DFT results

| formula | symmetry | system | theory | remark | volume per atom [Å^3/atom] | expt. |
|---|---|---|---|---|---|---|
| Hg₄Mg₂PbSe₇ | R3m, #160 | - | DFT (PBEsol) | - | 29.4 | - |
| C7H5NO5 | P-1 | -1.5% biaxial strain in the (001) plane | rVV10 | - | 9.6 | unstrained C7H5NO5 (P-1): volume 10.21 Å³/atom (298 K, diffraction) |
| Zr4Cu3Ni5Sn4 | P-43m | - | r2SCAN+rVV10 | - | 15.6 | - |
| Ba₂LaNbO₆ | C2/m, #12 | -1.5% strain applied along the [010] axis | PET-MAD-S 1.6 (machine-learned potential) | - | 16.1 | unstrained Ba2LaNbO6 (C2/m): volume 16.10 Å³/atom (diffraction) |
| CdPbSe₃Sn₂Te | Fmmm, #69 | - | DFT (r2SCAN) | - | 28.0 | - |
| S₃Se₃VW₂ | Cm, #8 | (100) biaxial strain, ε = -1.5% | r2SCAN+D3(BJ) | - | 18.6 | - |
| B₂CoFe | Amm2, #38 | (100) biaxial strain, ε = +3% | DFT (PBEsol) | - | 7.9 | - |
| As₄Ba₃Cu₂Mg₂ | P3̄m1, #164 | - | PBE0 | - | 25.9 | - |
| lithium aluminate (LiAlO₂) | I4̄2d, #122 | atomic ordering with I4̄ symmetry | rigid-ion Morse (force field) | - | 9.8 | LiAlO2 (P41212): volume 10.43 Å³/atom (345 K, diffraction) |
| Pb₂Si₃Sn₃ | P3m1, #156 | under 2 GPa | PET-OMAD-S (machine-learned potential) | - | 28.9 | - |
| Al2Ga2S5Se | C2 | - | DFT (PBEsol) | - | 18.1 | - |
| CdZn3S4 | P-4m2 | - | MACE-MPA-0 (machine-learned potential) | - | 21.6 | - |
| AlCu₂Fe₄Hf₄In₃Rh₂ | Fmm2, #42 | (001) biaxial strain, ε = +1% | DFT (r2SCAN) | doubtful | 16.0 | - |
| anti-CdI2-type tantalum hemicarbide | - | - | PET-MAD-S 1.6 (machine-learned potential) | - | 13.8 | volume 13.77 Å³/atom (293 K, diffraction) |
| SnGe | Amm2 | -1.5% uniaxial strain along [100] | DFT (PBEsol) | - | 22.5 | - |
| pyrite-type GeN₂ | Pa3̄, #205 | - | DFT (PBEsol) | - | 8.6 | - |
| AlAuLa | P6̄m2, #187 | - | DFT (PBEsol) | - | 23.4 | - |
| BrCdCl₂Rb | P4/mmm, #123 | - | DFT (PBEsol) | - | 29.1 | - |
| Na₂Se₃Si | P2₁/c, #14 | - | MACE-MPA-0 (machine-learned potential) | - | 26.5 | - |
| ilmenite nickel titanate | - | - | MACE-MPA-0 (machine-learned potential) | - | 10.4 | volume 10.11 Å³/atom (diffraction) |
| HfMgN₂ | P3m1, #156 | - | DFT (PBEsol) | - | 12.3 | - |
| C7H4Br2O | P21/m | - | PET-MAD-S 1.6+D3(BJ) (machine-learned potential) | - | 12.7 | volume 12.96 Å³/atom (123 K, diffraction) |
| GaMgNi₂ | P4/mmm, #123 | - | SOGGA | - | 12.7 | - |
| MoNb₃Se₂Te₆ | P3m1, #156 | -1% strain applied along the [11̄00] axis | rev-vdW-DF2 | - | 24.9 | - |
| AuPd | Pm3̄m, #221 | - | DFT (r2SCAN) | - | 16.3 | - |
| AlB₂N₂P | P3m1, #156 | - | DFT (r2SCAN) | - | 9.5 | - |
| nickel bromide (NiBr₂) | Pa3̄, #205 | - | DFT (r2SCAN) | not the ground state; doubtful | 20.2 | NiBr2 (R-3m): volume 24.21 Å³/atom (diffraction) |
| Fe₃Mn₃Ni₂Pt₂ | Pm, #6 | - | DFT (PBEsol) | - | 12.1 | - |
| B₄Co₂Mo | Immm, #71 | - | DFT-LDA | - | 7.9 | volume 8.34 Å³/atom (diffraction) |
| CuPd₂Sn | P4/mmm, #123 | under 6 GPa | vdW-DF3-opt1 | - | 14.8 | - |
| Au₂Hg₂La | I4/mmm, #139 | - | AM05 | - | 22.3 | - |
| D03 trimanganese silicide | - | - | DFT (r2SCAN) | doubtful: the run may have ended in a false, metastable or unconverged electronic or spin state | 10.8 | volume 11.67 Å³/atom (diffraction) |